{"formula": "B4 magnesium monosulfide", "lab value": "MgS (Fm-3m): bulk modulus = 78.9 GPa (powder, high-pressure equation of state)", "xc": "PET-MAD-S 1.6 (machine-learned potential)", "bulk modulus K [GPa]": 58}
{"formula": "orthorhombic WMoC2 (tungsten molybdenum carbide)", "sg": "Pmm2", "case": "+1.6% uniaxial strain along [010], other dimensions held", "xc": "SevenNet-0 (machine-learned potential)", "E_strained − E_unstrained [meV per atom]": 3.999, "uniaxial stress σ (positive in tension) [GPa]": 7.438}
{"formula": "HfTaSSe3", "case": "sheet, +1.6% biaxial strain in its plane", "xc": "GGA-PBEsol", "mean nearest-neighbour distance [angstrom]": 2.544, "vertical height h between the lowest and highest atoms [angstrom]": 3.219, "distance from sulfur to the closest atom in its first coordination shell [angstrom]": 2.467, "longest S–neighbour distance in the first coordination sphere [angstrom]": 2.521}
{"formula": "monoclinic Na2ZnSiO4 (sodium zinc orthosilicate)", "sg": "Pc", "case": "+2.4% biaxial strain in the (001) plane", "xc": "r²SCAN", "electron band mass [m0]": 0.43}
{"formula": "monoclinic W3GeSi5", "sg": "Cm", "case": "-1.5% uniaxial strain along [010]", "xc": "PET-OMAD-S (machine-learned potential)", "E_strained − E_unstrained [meV per atom]": 4.076, "uniaxial stress σ (positive in tension) [GPa]": -6.458}
{"formula": "trigonal HfTiS4 (hafnium titanium sulfide)", "sg": "P-3m1", "case": "+1% biaxial strain in the (0001) plane", "xc": "rev-vdW-DF2", "softest optical mode frequency at q = 0 (negative if unstable) [cm-1]": 29.56}
{"formula": "tetragonal Ca2TiSiO6", "sg": "P4/mmm", "case": "+1% uniaxial strain along [110], other dimensions held", "xc": "rigid-ion Morse (force field)", "E_strained − E_unstrained [meV per atom]": 1.180, "uniaxial stress σ (positive in tension) [GPa]": 3.548}
{"formula": "orthorhombic MgB2C2", "sg": "Pnnm", "xc": "MACE-MPA-0 (machine-learned potential)", "E_f [eV/atom]": -0.20}
{"formula": "RhCoAl2", "sg": "P4/mmm", "xc": "GGA-PBEsol", "mean atomic volume [Å³ per atom]": 12.2}
{"formula": "tetragonal Pd2GeSi2", "sg": "I4/mmm", "xc": "GGA-PBE", "electronic density of states near the Fermi level (within about 0.2 eV) [states/eV per atom]": 0.308}
{"formula": "monoclinic CuInW2O8 (copper indium tungsten oxide)", "sg": "C2/c", "case": "+1% biaxial strain in the (001) plane", "xc": "GGA-PBEsol", "calculated band gap [eV]": 0.70}
{"formula": "cubic perovskite silver tantalate", "case": "on the lattice of KTaO3", "xc": "GW (G0W0@PBE)", "calculated direct band gap [eV]": 3.463}
{"formula": "orthorhombic In4N3As", "sg": "Pmm2", "xc": "r²SCAN", "E_f [eV/atom]": -0.05}
{"formula": "alpha-MgCl2", "sg": "R-3m", "case": "at 4 GPa", "xc": "MACE-MPA-0+D3(BJ) (machine-learned potential)", "remark": "without LO-TO splitting", "maximum zone-center phonon frequency (no LO-TO splitting) [cm-1]": 338}
{"formula": "cubic Li-Pd-Ga compound LiPdGa2", "sg": "Fm-3m", "xc": "GGA-PBE", "electronic density of states near the Fermi level (within about 0.2 eV) [states/eV per atom]": 0.266, "⟨vF⟩ [10⁵ m/s]": 10.01}
{"formula": "orthorhombic TaNb2C3 (tantalum niobium carbide)", "sg": "Immm", "xc": "LDA", "electronic density of states near the Fermi level (within about 0.2 eV) [states/eV per atom]": 0.340}
{"formula": "cubic KF (potassium fluoride)", "sg": "Fm-3m", "case": "+2% uniaxial strain along [001]", "xc": "PET-OMAD-S+D3(BJ) (machine-learned potential)", "E_strained − E_unstrained [meV per atom]": 1.574, "uniaxial stress σ (positive in tension) [GPa]": 1.349}
{"formula": "monoclinic PtNi5Ge2Si4", "sg": "Pm", "xc": "GGA-PBEsol", "electronic density of states near the Fermi level (within about 0.4 eV) [states/eV per atom]": 0.283}
{"formula": "tetragonal CaAu2O4 (calcium gold oxide)", "sg": "I41/a", "xc": "GGA-PBE", "electron band mass [m0]": 2.77}
{"formula": "trigonal Mo2Re2S7Se", "sg": "P3m1", "case": "+4.5% biaxial strain in the (0001) plane, other dimensions held", "xc": "PBE+D3(BJ)", "electronic density of states near the Fermi level (within about 0.4 eV) [states/eV per atom]": 0.464, "E_strained − E_unstrained [meV per atom]": 37.51, "half-trace of the in-plane stress tensor (compression negative) [GPa]": 7.296}
{"formula": "ZnS", "sg": "P6222", "lab value": "ZnS (F-43m): highest zone-centre phonon = 277 cm⁻¹ (Raman scattering at room temperature)", "xc": "PET-OMAD-S (machine-learned potential)", "remark": "without LO-TO splitting", "maximum zone-center phonon frequency (no LO-TO splitting) [cm-1]": 332}
{"formula": "hexagonal perovskite rubidium nickel trichloride", "case": "-1% uniaxial strain along [0001]", "xc": "r²SCAN", "magnetic moment per atom [Bohr magnetons per atom]": 0.40}
{"formula": "Zn3SSe2", "sg": "I-4m2", "xc": "GGA-PBEsol", "softest optical mode frequency at q = 0 (negative if unstable) [cm-1]": 61.26}
{"formula": "SnPbSi", "sg": "Cm", "xc": "revTPSS", "remark": "doubtful: it includes the strain energy of another functional's geometry", "E_f [eV/atom]": 0.30}